First-principles data

K$_{3}$GdCl$_{6}$ [R$\bar{3}$] / r²SCAN+rVV10 / magnetic moment on the gadolinium atom: 6.94 μ_B
BaPuF$_{6}$ [R$\bar{3}$m] / r²SCAN+U / magnetic moment on the plutonium atom: 3.51 μ_B
U$_{2}$Os$_{2}$Zn [Immm] / r²SCAN / magnetic moment on the uranium atom: 1.34 μ_B / magnetic moment on the osmium atom: -0.30 μ_B
Ag2PbNpCl8 [P-1] / r²SCAN+U / magnetic moment on the neptunium atom: 2.88 μ_B
Na5VCl8 [Cmmm] / r²SCAN+U+rVV10 / magnetic moment on the vanadium atom: 1.77 μ_B
MgPuF6 [Fm-3m] / r²SCAN / magnetic moment on the plutonium atom: 3.50 μ_B
Cs$_{2}$RhSe$_{2}$ [Immm] / r²SCAN+rVV10 / magnetic moment on the rhodium atom: 0.64 μ_B / magnetic moment on the selenium atom: 0.08 μ_B
VFeRu$_{2}$ [Fm$\bar{3}$m] / r²SCAN / magnetic moment on the vanadium atom: 0.12 μ_B / magnetic moment on the iron atom: 3.37 μ_B / magnetic moment on the ruthenium atom: 0.62 μ_B
NaCuMnTe$_{3}$ [P2$_{1}$/m] / r²SCAN+rVV10 / magnetic moment on the copper atom: -0.04 μ_B / magnetic moment on the manganese atom: 3.83 μ_B
Y3NiSi3 [Imm2] / r²SCAN / magnetic moment on the nickel atom: -0.04 μ_B
AgCoCrF$_{6}$ [P$\bar{3}$1c] / r²SCAN+U / magnetic moment on the cobalt atom: 2.65 μ_B / magnetic moment on the chromium atom: 2.42 μ_B / magnetic moment on the fluorine atom: 0.04 μ_B
SrYRh$_{6}$B$_{4}$ [Pmmm] / r²SCAN / magnetic moment on the yttrium atom: 0.12 μ_B
Ti$_{4}$V(PO$_{4}$)$_{6}$ [R$\bar{3}$] / r²SCAN+U / magnetic moment on the vanadium atom: 2.30 μ_B
Li$_{3}$ScU$_{2}$Se$_{6}$ [C2/m] / r²SCAN / magnetic moment on the scandium atom: 0.13 μ_B / magnetic moment on the uranium atom: 2.60 μ_B
MgGa$_{2}$VO$_{6}$ [P1] / r²SCAN+U / magnetic moment on the vanadium atom: 0.77 μ_B
Co3PtAl4 [P4/mmm] / r²SCAN / magnetic moment on the platinum atom: -0.03 μ_B
Ag₃ThI₂Cl₆ [#12] / r²SCAN+rVV10 / magnetic moment on the iodine atom: 0.07 μ_B
CuNiTeO$_{6}$ [P4$_{2}$nm] / r²SCAN+U / magnetic moment on the copper atom: 0.99 μ_B / magnetic moment on the nickel atom: -1.03 μ_B
Na$_{2}$TlPuF$_{6}$ [R3] / r²SCAN / magnetic moment on the plutonium atom: 4.37 μ_B
Mn$_{5}$PdS$_{8}$ [F$\bar{4}$3m] / r²SCAN / magnetic moment on the palladium atom: -0.55 μ_B
CsBiCrCl$_{6}$ [C2] / r²SCAN+U+rVV10 / magnetic moment on the chromium atom: 3.45 μ_B
Ti$_{3}$Mn$_{3}$GeSi$_{2}$ [P$\bar{6}$2m] / r²SCAN / magnetic moment on the titanium atom: -0.59 μ_B / magnetic moment on the manganese atom: 3.24 μ_B / magnetic moment on the germanium atom: -0.09 μ_B
Ba5In2Sb [I4/mcm] / r²SCAN / magnetic moment on the indium atom: 0.08 μ_B
BaVS3 [Pnma] / r²SCAN / magnetic moment on the vanadium atom: 0.91 μ_B
La$_{4}$CoO$_{8}$ [Cmmm] / r²SCAN+U / magnetic moment on the cobalt atom: 0.94 μ_B
CsCrGe$_{2}$Br$_{8}$ [P$\bar{3}$] / r²SCAN+U+rVV10 / magnetic moment on the chromium atom: 2.89 μ_B
CsPu(SO$_{4}$)$_{2}$ [P$\bar{1}$] / r²SCAN / magnetic moment on the plutonium atom: 4.46 μ_B
CsCuCo$_{2}$Cl$_{8}$ [R$\bar{3}$] / r²SCAN+U+rVV10 / magnetic moment on the copper atom: -0.76 μ_B / magnetic moment on the cobalt atom: 2.48 μ_B
C$_{16}$H$_{24}$MnN$_{6}$O$_{10}$S$_{4}$ [P$\bar{1}$] / r²SCAN+rVV10 / magnetic moment on the manganese atom: 4.23 μ_B
mercury chromite (HgCr$_{2}$O$_{4}$) [Fd$\bar{3}$m] / r²SCAN+U / magnetic moment on the chromium atom: 2.50 μ_B; vs measured: ordered moment 1.74 μB (for Cr, assuming a single magnetic phase, at a low temperature, by neutron diffraction, on a polycrystal)
CaCrNpO6 [C2/c] / r²SCAN / magnetic moment on the chromium atom: 1.56 μ_B / magnetic moment on the neptunium atom: 1.09 μ_B
GdPdIn2 [Cmcm] / r²SCAN / magnetic moment on the gadolinium atom: 7.15 μ_B / magnetic moment on the palladium atom: -0.03 μ_B